According to r2SCAN, CaZnGa6 (P4/mmm) has an atomic volume of 18.6 Å³ per atom.
According to r2SCAN, cubic MgRh2Ga (Fm-3m, cubic) has a room-temperature resistivity of 3.5 uOhm cm.
According to PBEsol, rhombohedral PtSe (R3m, rhombohedral) (+3% biaxial strain in the (0001) plane) has a lowest ω_opt(Γ) (< 0 if imaginary) of 76.18 1/cm.
At the HSE12s level, HfPt2S4Se2 (P-3m1) (on the lattice of HfSn2S4Se2) shows a computed band gap of 1.62 eV.
At the r2SCAN level, monoclinic Mg2Ag4Si2SeS7 (Pm, monoclinic) shows a transverse wave speed c_T in a polycrystalline solid of 2.067 km/s and a Debye temperature (elastic) of 247.6 K.
According to HISS, HgGa4P4Te (R3m) has a computed lowest direct bandgap of 0.760 eV.
At the r2SCAN level, tetragonal Y2Hf2GeSi (P4mm, tetragonal) shows an atomic volume of 22.6 Å³ per atom.
According to r2SCAN, tetragonal ZnCN2 (I-42d, tetragonal) has an a-axis length of 8.786 Å, a c-axis length of 5.411 Å, a mass per unit volume of 3.352 g/cm3 and an average nearest-neighbor distance ⟨d_NN⟩ of 1.412 Å. Experiment gives it a = 8.805, c = 5.433 Å (single crystal, 293 K, single-crystal X-ray diffraction).